rhombohedral CoMnV2As2 in R3m, no. 160 / GGA-PBE / polycrystalline shear modulus in the Voigt-Reuss-Hill approximation 82.66 GPa / Hill Young's modulus E_H 215.2 GPa / C11 291.0 GPa / C12 126.3 GPa / C13 122.9 GPa
trigonal ordered ZnS0.5Te0.5 in P3m1, no. 156 / GGA-PBEsol / polycrystalline shear modulus in the Voigt-Reuss-Hill approximation 26.88 GPa / Hill Young's modulus E_H 70.15 GPa / C11 96.81 GPa / C12 42.71 GPa / C13 34.75 GPa
tetragonal CoCdO2 in P-4m2, no. 115 / SevenNet-l3i5 (machine-learned potential) (remark: not the ground state) / polycrystalline shear modulus in the Voigt-Reuss-Hill approximation 21.05 GPa / Hill Young's modulus E_H 58.76 GPa / C11 133.8 GPa / C12 56.07 GPa / C13 87.97 GPa / C33 117.2 GPa
zinc-blende SiGe in F-43m / GFN1-xTB (tight binding) / polycrystalline shear modulus in the Voigt-Reuss-Hill approximation 39.08 GPa / Hill Young's modulus E_H 100.1 GPa / C11 114.3 GPa / C12 57.34 GPa / C44 48.28 GPa
α-quartz silicon(IV) oxide / SevenNet-0 (machine-learned potential) / polycrystalline shear modulus in the Voigt-Reuss-Hill approximation 43.27 GPa / Hill Young's modulus E_H 91.55 GPa / C11 82.44 GPa / C12 -0.79 GPa / C13 13.56 GPa / C33 96.78 GPa [observed: shear modulus = 45 GPa (quartz), Young's modulus = 76 GPa (quartz, single crystal, whisker, along whisker axis), C11 = 86.7 GPa (quartz, trigonal, single crystal), C12 = 7 GPa (experiment quoted from Kushibiki et al.), C13 = 11.9 GPa (α quartz, single crystal), C33 = 105.8 GPa (quartz)]
monoclinic B3Al2NP4 in Cm, no. 8 / PET-OMAD-S (machine-learned potential) / polycrystalline shear modulus in the Voigt-Reuss-Hill approximation 25.55 GPa / Hill Young's modulus E_H 70.59 GPa / isotropic Poisson ratio (VRH) 0.381 / longitudinal sound velocity v_l (polycrystalline) 7.392 km s⁻¹ / S-wave velocity of the polycrystalline material 3.237 km s⁻¹ / θ_D from the mean sound velocity 438.6 K
monoclinic Al6Cu3Mn2Re in C2/m, no. 12 / PET-OMat-S (machine-learned potential) / polycrystalline shear modulus in the Voigt-Reuss-Hill approximation 55.30 GPa / Hill Young's modulus E_H 145.8 GPa
trigonal Be2HgSTe2 in P3m1, no. 156 / GGA-PBE / polycrystalline shear modulus in the Voigt-Reuss-Hill approximation 12.57 GPa / Hill Young's modulus E_H 34.79 GPa / C11 55.41 GPa / C12 46.85 GPa / C13 33.49 GPa / C33 124.5 GPa
rocksalt hafnium(IV) carbide / SevenNet-0 (machine-learned potential) / polycrystalline shear modulus in the Voigt-Reuss-Hill approximation 151.9 GPa / Hill Young's modulus E_H 380.6 GPa / C11 540.9 GPa / C12 114.6 GPa / C44 120.8 GPa / isotropic Poisson ratio (VRH) 0.253 [observed: shear modulus = 179 GPa (ceramic, 298 K, self-bonded sintered compact), Young's modulus = 424 GPa (rock salt), C11 = 500 GPa, C12 = 114 GPa (B1 NaCl, 298 K), C44 = 180 GPa, Poisson's ratio = 0.17 (rock salt)]
rocksalt lead monosulfide / GGA-PBE / polycrystalline shear modulus in the Voigt-Reuss-Hill approximation 30.36 GPa / Hill Young's modulus E_H 76.49 GPa / C11 125.9 GPa / C12 16.70 GPa / C44 20.04 GPa [observed: shear modulus = 31.9 GPa (295 K, Voigt-Reuss-Hill average of measured elastic constants), Young's modulus = 70.2 GPa (300 K, ultrasonic pulse-echo), C11 = 127 GPa (galena, single crystal, 298 K), C12 = 29.8 GPa (galena, single crystal, 298 K), C44 = 23 GPa (300 K)]
tetragonal Ni3PtCo2Fe2 in P4mm, no. 99 / EAM (force field) / polycrystalline shear modulus in the Voigt-Reuss-Hill approximation 57.51 GPa / Hill Young's modulus E_H 155.2 GPa / C11 208.9 GPa / C12 155.7 GPa / C13 154.6 GPa / C33 195.6 GPa
La5N4Sb in C2/m / PET-MAD-S 1.6 (machine-learned potential) / polycrystalline shear modulus in the Voigt-Reuss-Hill approximation 39.35 GPa / Hill Young's modulus E_H 99.91 GPa
monoclinic ordered Hf0.75Zr0.25O2 in C2/c, no. 15 / SevenNet-l3i5 (machine-learned potential) / polycrystalline shear modulus in the Voigt-Reuss-Hill approximation 41.31 GPa / Hill Young's modulus E_H 114.5 GPa / highest phonon frequency at q = 0 for the cell used in the calculation 703.5 cm^-1 / ΔE relative to the Amm2 configuration -0.717 meV atom⁻¹ / isotropic Poisson ratio (VRH) 0.386 / longitudinal sound velocity v_l (polycrystalline) 4.917 km s⁻¹
CdHgSe2 in Pmn21 / Stillinger-Weber (force field) / polycrystalline shear modulus in the Voigt-Reuss-Hill approximation 24.65 GPa / Hill Young's modulus E_H 63.96 GPa / isotropic Poisson ratio (VRH) 0.297 / longitudinal sound velocity v_l (polycrystalline) 3.493 km s⁻¹ / S-wave velocity of the polycrystalline material 1.876 km s⁻¹ / θ_D from the mean sound velocity 205.6 K
rhombohedral CuCdS2 in R3m, no. 160 / PET-OMat-S (machine-learned potential) / polycrystalline shear modulus in the Voigt-Reuss-Hill approximation 14.55 GPa / Hill Young's modulus E_H 40.49 GPa / C11 82.63 GPa / C12 48.75 GPa / C13 48.77 GPa / C33 102.5 GPa
cubic FeRu in Pm-3m, no. 221 / PET-OMat-S (machine-learned potential) / polycrystalline shear modulus in the Voigt-Reuss-Hill approximation 91.36 GPa / Hill Young's modulus E_H 235.0 GPa / energy relative to the Cmmm phase -94.59 meV atom⁻¹ / isotropic Poisson ratio (VRH) 0.286 / longitudinal sound velocity v_l (polycrystalline) 5.507 km s⁻¹ / S-wave velocity of the polycrystalline material 3.014 km s⁻¹
tetragonal Bi2InTl in P4/mmm, no. 123 / SevenNet-0 (machine-learned potential) / polycrystalline shear modulus in the Voigt-Reuss-Hill approximation 3.69 GPa / Hill Young's modulus E_H 10.67 GPa / C11 39.00 GPa / C12 36.05 GPa / C13 29.14 GPa / C33 33.33 GPa
hexagonal Ga2CO in P-6m2, no. 187 / MACE-MPA-0 (machine-learned potential) / polycrystalline shear modulus in the Voigt-Reuss-Hill approximation 53.60 GPa / Hill Young's modulus E_H 145.0 GPa / C11 222.5 GPa / C12 143.6 GPa / C13 132.7 GPa / C33 210.1 GPa
ThNiSn in F-43m / SevenNet-l3i5 (machine-learned potential) / polycrystalline shear modulus in the Voigt-Reuss-Hill approximation 34.51 GPa / Hill Young's modulus E_H 94.55 GPa / C11 208.4 GPa / C12 77.22 GPa / C44 21.79 GPa / isotropic Poisson ratio (VRH) 0.370
wurtzite HgTe in P63mc, on the lattice of CdTe / GGA-PBEsol (remark: doubtful) / polycrystalline shear modulus in the Voigt-Reuss-Hill approximation 12.74 GPa / Hill Young's modulus E_H 35.01 GPa / C11 63.91 GPa / C12 41.63 GPa / C13 31.83 GPa / C33 77.56 GPa [observed: unstrained HgTe (F-43m): shear modulus = 14.7 GPa, Young's modulus = 39.4 GPa (290 K, Hill average from single-crystal stiffnesses)]
MgCu2-type lanthanum dialuminide / PET-OMAD-S (machine-learned potential) / polycrystalline shear modulus in the Voigt-Reuss-Hill approximation 31.59 GPa / Hill Young's modulus E_H 80.93 GPa / C11 122.2 GPa / C12 31.24 GPa / C44 24.66 GPa / isotropic Poisson ratio (VRH) 0.281 [observed: C11 = 144 GPa]
monoclinic Sb2SeTe2 in C2/m, no. 12 / PET-OMAD-S+D3(BJ) (machine-learned potential) / polycrystalline shear modulus in the Voigt-Reuss-Hill approximation 15.43 GPa / Hill Young's modulus E_H 41.19 GPa / isotropic Poisson ratio (VRH) 0.335
half-Heusler yttrium palladium bismuthide in F-43m, no. 216 / BLYP / polycrystalline shear modulus in the Voigt-Reuss-Hill approximation 31.39 GPa / Hill Young's modulus E_H 82.15 GPa / C11 107.9 GPa / C12 53.34 GPa / C44 34.46 GPa / isotropic Poisson ratio (VRH) 0.309
trigonal ordered In0.5Ga0.5As in P3m1, no. 156 / CHGNet 0.3.0 (machine-learned potential) / polycrystalline shear modulus in the Voigt-Reuss-Hill approximation 2.46 GPa / Hill Young's modulus E_H 7.25 GPa / C11 47.17 GPa / C12 43.03 GPa / C13 36.64 GPa / C33 57.89 GPa